| Compound | Symmetry | System | Functional | Remark | top zone-centre optical mode [1/cm] | observed |
|---|---|---|---|---|---|---|
| rhombohedral SnHfCd2O6 | R3 | -3% isotropic strain within the (0001) plane | DFT-PBEsol | without LO-TO splitting | 757 | - |
| orthorhombic barium indate | - | (001) biaxial strain, ε∥ = +2%, ε⊥ = 0 | DFT-PBEsol | without LO-TO splitting | 591 | - |
| orthorhombic barium orthostannate | Pbam | - | PET-OMat-S (machine-learned potential) | without LO-TO splitting | 549 | - |
| trigonal Ga2Au2ScCa | P-3m1 | - | DFT-r2SCAN | without LO-TO splitting | 222 | - |
| Au3Zn2Al | Cmmm | - | DFT-PBEsol | without LO-TO splitting | 256 | - |
| zinc-blende aluminum phosphide | F-43m | [110]–[001] shear strain: +1.5% | DFT-r2SCAN | without LO-TO splitting | 442 | unstrained AlP (F-43m): zone-centre TO phonon = 54.3 meV |
| tetragonal Co3Ni2Ag | P4/mmm | - | DFT-r2SCAN | without LO-TO splitting | 265 | - |
| tetragonal ZnPd3In2 | P4/mmm | - | SevenNet-0 (machine-learned potential) | without LO-TO splitting | 148 | - |
| cubic Cd2AgSc | Fm-3m | at the lattice parameters of ScAgZn2 | DFT-PBEsol | without LO-TO splitting | 286 | - |
| monoclinic Ag3Hg2 | C2/m | at the lattice parameters of Au2Ag3 | DFT-r2SCAN | without LO-TO splitting | 154 | - |
| tetragonal Ni2BaP2 | I4/mmm | +3.6% isotropic strain within the (001) plane | DFT-HSE06 | without LO-TO splitting | 316 | - |
| hexagonal-diamond germanium | P6_3/mmc | - | GFN1-xTB (tight binding) | without LO-TO splitting | 231 | highest zone-centre phonon = 299 cm⁻¹ (4-layer polytype, powder, Raman) |